Calculations on rhombohedral ordered Cd0.5Hg0.5Se (R3m, No. 160) with r2SCAN yield a mean atomic volume of 29.3 Å³ per atom.
With PBEsol, we obtain for tetragonal In2O2Te (I4/mmm, No. 139) a ΔEf of -0.93 eV per atom.
Calculations on orthorhombic SiS2 (C2221, No. 20) with HSE06 yield a D_calc of 2.110 g/cm³, a mean NN distance of 2.130 angstrom, a unit-cell edge length a of 5.479 angstrom, a unit-cell parameter b of 10.61 angstrom, a lattice constant c of 9.983 angstrom and a mean S-site bond distance (CN = 2) of 2.136 angstrom. When SiS2 (orthorhombic, Ibam) is measured, the density is 2.02 g/cm³.
Calculations on tetragonal ZnAl2Se2S2 (P-4, No. 81) with r2SCAN yield a mean atomic volume of 22.4 Å³ per atom.
With r2SCAN, we obtain for tetragonal La2ZrN2Se2 (I4/mmm, No. 139) (remark: doubtful) a CBM effective mass of 0.32 m₀.
Calculations on tetragonal VNi6Si (vanadium nickel silicide) (P4/mmm, No. 123) with r2SCAN yield a mean atomic volume of 10.7 Å³ per atom.
Calculations on CaBe2Ge2-type YIr2Si2 (+1.2% uniaxial deformation along [001]) with PBEsol yield a theoretical E_gap of 0.00 eV. As measured, unstrained YIr2Si2 (P4/nmm) has a band gap of 0 eV (a metal, no gap).
With HISS, we obtain for orthorhombic Mg3MnO4 (magnesium manganese oxide) (Cmmm, No. 65) (using the Mg3CuO4 cell parameters) a total magnetic moment per atom of 0.62 μB/atom.